First-principles data

Compound, Symmetry, Case, Theory, Remark, Result, measured
BaPd2Sb2, P4/nmm, "As substituting for Sb (4-fold site), 1 in 12", optB88-vdW, -, DOS near E_F (about ±0.4 eV) 0.518 states/eV per atom, -
Ag1 O7 P2 Sc1, "C2, monoclinic", "As replacing P (As(P)), 1 in every 6 substituted", DFT-r2SCAN, doubtful, substitution energy E_sub 3.9 eV, -
Co1 F6 In1, "R3̄, rhombohedral", "neutral native In interstitial (Inᵢ), 32-site supercell", DFT-r2SCAN, -, maximum host-atom displacement Δr_max 2.985 Å, -
Co1 Hf12 Pt3, "Fm3̄, cubic", -, DFT-PBEsol, -, DOS near E_F (about ±0.4 eV) 1.093 states/eV per atom; excess enthalpy over a mechanical mixture of Pm3̄n Hf₃Pt and Pm3̄n Hf₃Co 1.522 meV/atom, -
Br2 Cl1 I1 Pd1 Rb2, "Amm2, orthorhombic", -, DFT-r2SCAN, -, calculated energy gap 1.3 eV, -
Cd1 Pb2 S3, "Immm, orthorhombic", "neutral Pb monovacancy (V(Pb)), 30-atom supercell, referenced to the pure elements", DFT-HSE06, doubtful: it includes the strain energy of another functional's geometry, formation energy E_f 2.5 eV, -
Hf1 Pt2 S6, "R3̄, rhombohedral", "Bi replacing Hf (Bi(Hf)), 1 in every 4 substituted", r2SCAN+D3(BJ), "doubtful: the moment doesn't fit the electron count, so bands are partly filled on this k-mesh", cell spin magnetic moment 0.756 Bohr magnetons; maximum local spin moment 0.079 Bohr magnetons, -
Cu1 Hf4 Rh1, "P4/mmm, tetragonal", "neutral Rh-on-Hf antisite defect (Rh(Hf)) (next to 9 Hf and 4 Rh), 24-site supercell", vdW-DF-C09, -, DOS near E_F (about ±0.4 eV) 0.772 states/eV per atom, -
wurtzite GaP, "P6₃mc, hexagonal", "As replacing Ga (As(Ga)), 1 in every 24 substituted", HISS, -, calculated max. energy gap near E_F 1.268 eV; calculated gap between the highest occupied and lowest unoccupied levels 1.268 eV, "GaP (wurtzite, P63mc): band gap = 2.13 eV (nanostructure, 4 K)"
MnNb2Ge, Ama2, -, DFT-PBEsol, -, average volume per atom 15 Å³/atom, -
Ru2CuAl3, P4/nmm, "(100) surface, 10.6 Å film", DFT-HSE06, -, work function Φ 4.9 eV, -
La3 Pd1(110) slab, "Cmcm, orthorhombic", 3.7 Å thick film, HSE12, -, DOS near E_F (about ±0.4 eV) 1.288 states/eV per atom, -
Ge3 Ti4 W1(101) slab, "I4/mcm, tetragonal", 9.0 Å thick film, DFT-r2SCAN, -, mean nearest-neighbour distance 2.586 Å; height difference between the highest and lowest nuclei in the film 7.757 Å; smallest interatomic separation 2.501 Å, -
Cd1 La1 Pd1(101̄0) slab, "P6̄2m, hexagonal", 19.8 Å thick film, DFT-r2SCAN, -, DOS near E_F (about ±0.2 eV) 0.723 states/eV per atom, -
ordered W₀.₇₅Mo₀.₂₅STe, "Cm, monoclinic", -, optB88-vdW, -, average volume per atom 24 Å³/atom, -
Al1 Ir3 V2, "P4/mmm, tetragonal", "Ge replacing Al (Ge(Al)), 1 in every 4 substituted", DFT-PBEsol, -, substitution energy E_sub 1.4 eV, -
Cu3 S5 Sc3 Se1, "P31m, trigonal", -, DFT-r2SCAN, -, formation energy from the elements -1.5 eV atom⁻¹, -
MgCu2, P63/mmc, "(10-10) surface, 4.3 Å film", DFT-r2SCAN, -, E_surf 1.3 J/m², -
Ca1 Ga4 Ni1 Pd2, "R3̄m, rhombohedral", "Pt replacing Pd (Pt(Pd)), 1 in every 8 substituted", r2SCAN+rVV10, -, substitution energy E_sub -0.3 eV, -
Ag1 Ga1 Sn2, "P4/mmm, tetragonal", -, MACE-MPA-0 (machine-learned potential), -, K_0 51 GPa, -
Hg1 Pb1 Sn2 Te4, "P2/m, monoclinic", -, DFT-r2SCAN, -, formation energy from the elements -0.3 eV atom⁻¹, -
Ni2 Sn1 U2(100) slab, "P4/mbm, tetragonal", 6.7 Å thick film, DFT-HSE06, -, calculated energy gap 0.0 eV, "bulk Ni2 Sn1 U2 (P4/mbm): band gap = 0 eV (a metal, no gap)"
Pd2 Sn2 Y1, "P4/nmm, tetragonal", -, rev-vdW-DF2, -, DOS near E_F (about ±0.2 eV) 0.550 states/eV per atom, -
Ge2 V1(100) slab, "I4/mmm, tetragonal", 4.9 Å thick film, DFT-HSE06, -, work function Φ 4.7 eV, -
Ir1 Mg1 Sc1 Zr1, "F4̄3m, cubic", -, DFT-HSE06, -, calculated gap between the highest occupied and lowest unoccupied levels 0.194 eV; calculated max. energy gap near E_F 0.236 eV, -
MoRhPt, I4mm, -, MACE-MPA-0 (machine-learned potential), -, lowest optical-branch frequency at the BZ center (negative for an imaginary mode) 106.5 cm-1, -
Al1 Mo1 Sb1(100) slab, "I4mm, tetragonal", 3.4 Å thick film, DFT-PBEsol, -, DOS near E_F (about ±0.2 eV) 0.774 states/eV per atom, -
Ti2Pt2S3Se5, Pm, "neutral S vacancy (site 2 of 3), 24-atom cell, from the pure elements", r2SCAN+D3(BJ), -, formation energy E_f 2.2 eV, -
C1 La1 Sc1, "Pmmn, orthorhombic", "neutral N interstitial defect (Nᵢ), 36-site supercell", DFT-PBEsol, -, DOS near E_F (about ±0.4 eV) 0.854 states/eV per atom, -
Ga5 N3 P2, "R3m, rhombohedral", "neutral Ga monovacancy (V(Ga)) (site 2 of 5), 30-site supercell", DFT-r2SCAN, -, average outward displacement of the defect's nearest neighbors 0.363 Å; maximum host-atom displacement Δr_max 0.421 Å, -
Pt5Ag, Cmmm, "(010) surface, 11.8 Å film", DFT-HSE06, -, calculated energy gap 0.0 eV, -
Ga1 P3 Se4 Y8, "R3̄m, rhombohedral", "Te replacing Se (Te(Se)) (site 2 of 2), 1 in every 8 substituted", r2SCAN+D3(BJ)-ATM, doubtful: it includes the strain energy of another functional's geometry, substitution energy E_sub 1.2 eV, -